Hf<sub>4</sub>PtPd (P4/mmm) (uniaxial strain ε = +1.2% along [001]) was studied in PBEsol, where its electronic density of states near the Fermi level (within about 0.2 eV) equals 0.551 states/eV per atom, its strain energy per atom equals 0.800 meV atom⁻¹ and its uniaxial stress (+ tensile, − compressive) equals 1.052 GPa.
Within PBEsol, post-perovskite MgSiO<sub>3</sub> (uniaxial strain ε = -2% along [010]) is found to have a volume of 8.1 Å³ per atom. Experimentally, unstrained MgSiO3 (Pbca) has a volume of 10.41 Å³/atom (diffraction).
Ag<sub>2</sub>TeI<sub>6</sub> (R-3) was studied in PET-OMat-S+D3(BJ) (machine-learned potential), where its Voigt–Reuss–Hill shear modulus equals 8.00 GPa, its Young's modulus (Voigt–Reuss–Hill average) equals 20.87 GPa, its elastic constant C<sub>11</sub> equals 34.10 GPa, its elastic constant C<sub>12</sub> equals 13.07 GPa, its elastic constant C<sub>13</sub> equals 11.92 GPa and its elastic constant C<sub>33</sub> equals 22.48 GPa.
skippenite (Bi2Se2Te) (R-3m) (+1.5% biaxial strain in the (0001) plane, other dimensions held) was studied in HSE06+D3(BJ), where its theoretical band gap equals 1.06 eV. Experiment gives unstrained Bi2Se2Te (alloy, R-3m) a band gap of 0.25 eV (ARPES at 10-80 K).
MgGa4P4S (R3m) was studied in RS-DDH, where its theoretical band gap equals 2.09 eV.
Within HSE06, TiSiO<sub>4</sub> (I-4m2) is found to have a formation energy per atom of -2.95 eV/atom.
Be<sub>5</sub>Cu (F-43m) was studied in r2SCAN, where its room-temperature resistivity equals 7.0 μΩ-cm.
La<sub>2</sub>CdCuSi<sub>2</sub> (P-6m2) was studied in PET-OMat-S (machine-learned potential), where its B<sub>0</sub> equals 72 GPa.
ordered Sn<sub>0.5</sub>Ge<sub>0.5</sub>O<sub>2</sub> (Pmmm) (uniaxial strain ε = +3% along [100]) was studied in r2SCAN, where its strain energy per atom equals 10.00 meV atom⁻¹ and its uniaxial stress (+ tensile, − compressive) equals 9.727 GPa.
ZnGeTe<sub>2</sub> (R3m) was studied in LDA, where its theoretical direct band gap equals 1.185 eV.
Within B1WC, Cd<sub>2</sub>SiO<sub>4</sub> (I-42d) is found to have a theoretical direct band gap of 2.983 eV.
Within PBEsol, SiC (Imm2) ((010)-plane biaxial strain: +2.25%, cell clamped out of plane) is found to have a strain energy per atom of 15.99 meV atom⁻¹ and a half-trace of the in-plane stress tensor (compression negative) of 10.33 GPa.